Crystal; Space group; Functional; Volume [Å³/atom]; measured
NiWTe4; P21/m; r²SCAN+rVV10; 25; -
PdHf₄Ge₄; Pnma; DFT (r2SCAN); 18; -
ZrHf₂O₆; P4₂/mnm; hybrid DFT (HSE06); 13; -
TaHfAlSr₃O₉; P3m1; DFT (r2SCAN); 13; -
HfI2Cl2; P2/c; r²SCAN+rVV10; 34; -
Ti₄HfO₁₀; P4̄2₁m; r²SCAN+U; 11; -
Al₂₄ZrGe₄TcO₄₈; P2; DFT (r2SCAN); 10; -
Bi₄Ag₄Ba₃; Immm; r²SCAN+rVV10; 30; -
Cu₂CsSb; C2/m; r²SCAN+rVV10; 30; -
TaCo₂K₃N₄; P1̄; DFT-PBEsol; 19; -
Ni₂Se; P4/nmm; revTPSS; 13; -
V₇FeAg₇SrF₄₈; C2/m; DFT (r2SCAN); 15; -
GaTlSe₂; I4/mcm; DFT (r2SCAN); 27; volume = 26.01 Å³/atom (diffraction)
Ba₃SrO₈; Cmmm; r²SCAN+rVV10; 16; -
La3NTe3; I4132; DFT (r2SCAN); 32; -
GaGe3As4; P4332; r²SCAN+rVV10; 24; -
WP₈O₁₂; R3̄m; DFT (r2SCAN); 14; -
WLaO₄Cl; P2₁/c; DFT (r2SCAN); 17; -
MgCuKTe₂; P3m1; DFT (r2SCAN); 30; -
Nb₈Ag₇O₂₄; Pm; DFT (r2SCAN); 12; -
InSe; R3̄m; r²SCAN+rVV10; 30; -
In₃Y₂LaO₉; P6₃; hybrid DFT (HSE06); 14; -
4H-MnSrO₃; -; DFT (r2SCAN); 12; volume = 11.64 Å³/atom (diffraction)
KSbO₃; Fd3̄m; DFT (r2SCAN); 14; KSbO3 (R-3): volume = 15.11 Å³/atom (diffraction)